Computed values

cubic SnSrBa (F$\bar{4}$3m, No. 216)
functional: PET-MAD-S 1.6+D3(BJ) (machine-learned potential)
longitudinal speed of sound in a polycrystal: 3.065 km/s
transverse speed of sound in a polycrystal: 1.764 km/s
elastic Debye temperature: 163.2 K

monoclinic Ga$_2$In$_2$Sb$_3$As (C2, No. 5)
functional: GGA-PBEsol
longitudinal speed of sound in a polycrystal: 3.892 km/s
transverse speed of sound in a polycrystal: 2.171 km/s
elastic Debye temperature: 232.1 K

monoclinic Zr$_3$Hf$_3$As$_3$PN$_2$ (Cm, No. 8)
functional: GGA-PBEsol
longitudinal speed of sound in a polycrystal: 5.759 km/s
transverse speed of sound in a polycrystal: 3.384 km/s
elastic Debye temperature: 440.4 K

Cu3BiS4 (P-43m)
functional: PET-OMAD-S (machine-learned potential)
longitudinal speed of sound in a polycrystal: 4.051 km/s
transverse speed of sound in a polycrystal: 1.469 km/s
elastic Debye temperature: 183.9 K

orthorhombic Zn$_2$Ag$_2$Cd$_4$SrBa (Amm2, No. 38)
functional: HSE06
longitudinal speed of sound in a polycrystal: 2.993 km/s
transverse speed of sound in a polycrystal: 1.458 km/s
elastic Debye temperature: 165.3 K

Rb2K2BeP2 (R3m)
functional: GGA-PBEsol
longitudinal speed of sound in a polycrystal: 3.533 km/s
transverse speed of sound in a polycrystal: 1.878 km/s
elastic Debye temperature: 194.4 K

9R copper
functional: GGA-PBEsol
longitudinal speed of sound in a polycrystal: 5.121 km/s
transverse speed of sound in a polycrystal: 2.507 km/s
elastic Debye temperature: 372.9 K
experimental value: Cu (Fm-3m): Debye temperature 342 K (value at absolute zero); Cu (fcc, Fm-3m): longitudinal speed of sound 4759 m/s (bulk waves), transverse speed of sound 2.294 km/s (resonant ultrasound spectroscopy)

orthorhombic Al$_5$GaP$_3$Sb$_3$ (Pmm2, No. 25)
functional: r²SCAN
longitudinal speed of sound in a polycrystal: 5.779 km/s
transverse speed of sound in a polycrystal: 3.330 km/s
elastic Debye temperature: 379.0 K

cubic Zr$_4$BN$_3$ (Pm$\bar{3}$m, No. 221)
functional: PET-OMAD-S (machine-learned potential)
longitudinal speed of sound in a polycrystal: 7.586 km/s
transverse speed of sound in a polycrystal: 4.491 km/s
elastic Debye temperature: 641.3 K

monoclinic Ni$_4$Ti$_2$ZrHfGe$_4$ (Pm, No. 6)
functional: HISS
longitudinal speed of sound in a polycrystal: 6.102 km/s
transverse speed of sound in a polycrystal: 3.493 km/s
elastic Debye temperature: 464.1 K

cubic CuMoTiHf (F$\bar{4}$3m, No. 216)
functional: PET-OMat-S (machine-learned potential)
longitudinal speed of sound in a polycrystal: 4.732 km/s
transverse speed of sound in a polycrystal: 2.405 km/s
elastic Debye temperature: 315.8 K

monoclinic Co$_6$VTiSc$_4$ (C2/m, No. 12)
functional: GGA-PBEsol
longitudinal speed of sound in a polycrystal: 5.573 km/s
transverse speed of sound in a polycrystal: 2.613 km/s
elastic Debye temperature: 365.3 K

MgAgAs-type NiLuSb, at 8 GPa
functional: PET-OMAD-S (machine-learned potential)
longitudinal speed of sound in a polycrystal: 4.610 km/s
transverse speed of sound in a polycrystal: 2.474 km/s
elastic Debye temperature: 310.8 K
experimental value: NiLuSb (F-43m) at ambient pressure: longitudinal speed of sound 4.5 km/s (polycrystal, 295 K, ultrasonic pulse measurement), transverse speed of sound 2.585 km/s (polycrystal, 295 K, ultrasonic pulse measurement)

HfSi (Fm-3m)
functional: GGA-PBEsol
longitudinal speed of sound in a polycrystal: 4.540 km/s
transverse speed of sound in a polycrystal: 2.254 km/s
elastic Debye temperature: 284.1 K

tetragonal Al$_6$Rh$_4$TiTa (I4/mmm, No. 139)
functional: GGA-PBEsol
longitudinal speed of sound in a polycrystal: 6.274 km/s
transverse speed of sound in a polycrystal: 3.515 km/s
elastic Debye temperature: 482.1 K

cubic InAgLaAl (F$\bar{4}$3m, No. 216)
functional: LDA
longitudinal speed of sound in a polycrystal: 3.282 km/s
transverse speed of sound in a polycrystal: 0.616 km/s
elastic Debye temperature: 74.64 K

rhombohedral Re$_4$S$_4$TeSe$_3$ (R3m, No. 160)
functional: GGA-PBEsol
longitudinal speed of sound in a polycrystal: 4.236 km/s
transverse speed of sound in a polycrystal: 2.405 km/s
elastic Debye temperature: 297.9 K

orthorhombic Zn$_4$Pd$_4$CaBa (Cmmm, No. 65)
functional: GGA-PBEsol
longitudinal speed of sound in a polycrystal: 3.779 km/s
transverse speed of sound in a polycrystal: 1.618 km/s
elastic Debye temperature: 202.5 K

cubic BiAgSrBa (F$\bar{4}$3m, No. 216)
functional: PET-OMAD-S (machine-learned potential)
longitudinal speed of sound in a polycrystal: 2.854 km/s
transverse speed of sound in a polycrystal: 1.609 km/s
elastic Debye temperature: 165.4 K

La2Sc4InGa5 (I4/mmm)
functional: GGA-PBEsol
longitudinal speed of sound in a polycrystal: 4.427 km/s
transverse speed of sound in a polycrystal: 2.389 km/s
elastic Debye temperature: 287.6 K

monoclinic Zn$_4$AsPN$_6$ (Cm, No. 8)
functional: GGA-PBEsol
longitudinal speed of sound in a polycrystal: 7.231 km/s
transverse speed of sound in a polycrystal: 3.990 km/s
elastic Debye temperature: 597.1 K

cubic Ni$_3$Hf (Pm$\bar{3}$m, No. 221)
functional: PET-OMat-S (machine-learned potential)
longitudinal speed of sound in a polycrystal: 4.999 km/s
transverse speed of sound in a polycrystal: 2.677 km/s
elastic Debye temperature: 380.0 K

HfRuRhAl (F-43m)
functional: PET-OMAD-S (machine-learned potential)
longitudinal speed of sound in a polycrystal: 5.477 km/s
transverse speed of sound in a polycrystal: 3.051 km/s
elastic Debye temperature: 411.0 K

MgZn3TeS2Se (Amm2)
functional: GGA-PBEsol
longitudinal speed of sound in a polycrystal: 4.504 km/s
transverse speed of sound in a polycrystal: 2.322 km/s
elastic Debye temperature: 272.6 K